Calculated properties

Formula, Space group, Case, Functional, Result, measured
Ag₂Pt₃Mg, P-3m1, -, SCAN, average DOS within approximately ±0.2 eV of the Fermi level 0.323 states/eV per atom, -
ordered NbVGe₀.₅Si₀.₅, P4mm, -, optB86b-vdW, average DOS within approximately ±0.2 eV of the Fermi level 0.535 states/eV per atom, -
Mo₅Ta₃, C2, -, DFT-LDA, average DOS within approximately ±0.2 eV of the Fermi level 0.521 states/eV per atom, -
HfTa₂AsP₂, Amm2, with the lattice vectors of Ta₂NbAsP₂, HSE, average DOS within approximately ±0.2 eV of the Fermi level 0.443 states/eV per atom, -
InCaGe, P3m1, -, BLYP, average DOS within approximately ±0.2 eV of the Fermi level 0.389 states/eV per atom; mean carrier speed at the Fermi energy 5.798 10⁵ m/s, -
CdMnSe₂, R-3m, -, GGA-PBEsol, average DOS within approximately ±0.2 eV of the Fermi level 0.519 states/eV per atom; mean carrier speed at the Fermi energy 3.994 10⁵ m/s; spin polarization around the Fermi energy -26.81 %; C11 65.43 GPa; C12 11.84 GPa; C13 23.69 GPa, -
GeSi₆C, R3m, under an applied pressure of 15 GPa, HSE12s+SOC, average DOS within approximately ±0.2 eV of the Fermi level 0.017 states/eV per atom, -
Cd₃SnSSe₃, R3m, under an applied pressure of 1.5 GPa, rev-vdW-DF2, average DOS within approximately ±0.2 eV of the Fermi level 0.123 states/eV per atom, -
IrAl5, Pmmm, -, optPBE-vdW, average DOS within approximately ±0.2 eV of the Fermi level 0.376 states/eV per atom, -
Sc2Ag3, I4/mmm, -, HISS, average DOS within approximately ±0.2 eV of the Fermi level 0.392 states/eV per atom, -
InAgPdNi, Pmmm, -, GGA-PBEsol, average DOS within approximately ±0.2 eV of the Fermi level 0.271 states/eV per atom; G_Hill 59.19 GPa; Hill-averaged Young's modulus 157.1 GPa; Poisson's ratio ν_H in the Hill approximation 0.328; isotropic aggregate V_P 4.665 km s⁻¹; transverse elastic wave velocity in the polycrystal 2.363 km s⁻¹, -
Zr2Zn2GaSn, P-6m2, -, HSE, average DOS within approximately ±0.2 eV of the Fermi level 0.232 states/eV per atom; G_Hill 64.41 GPa; Hill-averaged Young's modulus 162.1 GPa; C11 194.8 GPa; C12 73.15 GPa; C13 79.70 GPa, -
LiTi₂, I4/mmm, -, r2SCAN+SOC, average DOS within approximately ±0.2 eV of the Fermi level 0.671 states/eV per atom; mean carrier speed at the Fermi energy 3.234 10⁵ m/s, -
RuMo₂Nb₃, P4/mmm, -, MS0, average DOS within approximately ±0.2 eV of the Fermi level 0.649 states/eV per atom, -
RuY₂Si, P4/mmm, -, WC, average DOS within approximately ±0.2 eV of the Fermi level 0.469 states/eV per atom; mean carrier speed at the Fermi energy 5.412 10⁵ m/s, -
CdNi₂Sc₃, P4/mmm, -, rMS-RPBEl, average DOS within approximately ±0.2 eV of the Fermi level 0.689 states/eV per atom, -
CuTe₂S, Cm, with the lattice vectors of AgTe₂S, HSE, average DOS within approximately ±0.2 eV of the Fermi level 0.268 states/eV per atom; mean carrier speed at the Fermi energy 5.574 10⁵ m/s, -
Ru₃Nb₂Al, P4/mmm, -, r²SCAN, average DOS within approximately ±0.2 eV of the Fermi level 0.762 states/eV per atom, -
Al₄N₃Sb, Pmm2, -, PBEsol+D3(BJ), average DOS within approximately ±0.2 eV of the Fermi level 0.133 states/eV per atom, -
Pt₂TiCaGe, I-4m2, -, r²SCAN, "average DOS within approximately ±0.2 eV of the Fermi level 0.693 states/eV per atom; polarization-averaged intraband plasma energy 3.412 eV; intraband plasma energy for polarisation parallel to the basal plane 3.470 eV; ħω_p,c 3.293 eV; direction-averaged ρλ 15.71 10⁻¹⁶ Ω m²; ρλ figure of merit for basal-plane transport 15.16 10⁻¹⁶ Ω m²", -
Mo₂VTa, C2/m, -, BEEF-vdW, average DOS within approximately ±0.2 eV of the Fermi level 0.884 states/eV per atom; mean carrier speed at the Fermi energy 5.054 10⁵ m/s, -
NiZrGe, P6₃mc, -, r²SCAN, "average DOS within approximately ±0.2 eV of the Fermi level 0.248 states/eV per atom; polarization-averaged intraband plasma energy 1.570 eV; intraband plasma energy for polarisation parallel to the basal plane 1.759 eV; ħω_p,c 1.099 eV; direction-averaged ρλ 60.11 10⁻¹⁶ Ω m²; ρλ figure of merit for basal-plane transport 59.92 10⁻¹⁶ Ω m²", -
Cu2NiO2, P-3m1, -, BLYP, average DOS within approximately ±0.2 eV of the Fermi level 0.499 states/eV per atom; spin polarization around the Fermi energy 66.81 %; maximum spin magnetic moment on a single atom 0.753 μ_B, -
Ba2AlAu, Amm2, on the lattice of Ba2MgAu, DFT-LDA, average DOS within approximately ±0.2 eV of the Fermi level 0.871 states/eV per atom; mean carrier speed at the Fermi energy 2.869 10⁵ m/s, -
Fe3Si, Fm-3m, -, HSE, average DOS within approximately ±0.2 eV of the Fermi level 0.654 states/eV per atom; spin polarization around the Fermi energy -65.53 %; maximum spin magnetic moment on a single atom 2.937 μ_B, "ordered moment = 1.35 μB (DO3 ordered, for Fe, polarized neutron diffraction)"
NiAs-type AlP, P6₃/mmc, under an applied pressure of 4 GPa, HSE12s, average DOS within approximately ±0.2 eV of the Fermi level 0.096 states/eV per atom, -
Nb2BC, Amm2, -, r2SCAN+rVV10, average DOS within approximately ±0.2 eV of the Fermi level 0.367 states/eV per atom; mean carrier speed at the Fermi energy 6.433 10⁵ m/s, -
SrMgZrPt2, I-4m2, on the lattice of SrMgTiPt2, GGA-PBEsol, "average DOS within approximately ±0.2 eV of the Fermi level 0.825 states/eV per atom; polarization-averaged intraband plasma energy 3.316 eV; intraband plasma energy for polarisation parallel to the basal plane 3.376 eV; ħω_p,c 3.192 eV; direction-averaged ρλ 16.21 10⁻¹⁶ Ω m²; ρλ figure of merit for basal-plane transport 15.56 10⁻¹⁶ Ω m²", -
TiGe, Pnma, with the lattice vectors of ZrGe, r²SCAN, average DOS within approximately ±0.2 eV of the Fermi level 0.444 states/eV per atom, -
Ru₂SrS₄O₂, C2, ε_biax = +1% in the (001) plane, r2SCAN+SOC, average DOS within approximately ±0.2 eV of the Fermi level 0.462 states/eV per atom; E_strained − E_unstrained 1.991 meV/atom; half-trace of the in-plane stress tensor (compression negative) 1.681 GPa, -
Ti₃S₃Se₂Te, R3, under an applied pressure of 2 GPa, r2SCAN+D3(BJ), average DOS within approximately ±0.2 eV of the Fermi level 0.260 states/eV per atom, -
CuPdTi, I4mm, with the lattice vectors of HfPdCu, WC, average DOS within approximately ±0.2 eV of the Fermi level 0.662 states/eV per atom; mean carrier speed at the Fermi energy 2.750 10⁵ m/s, -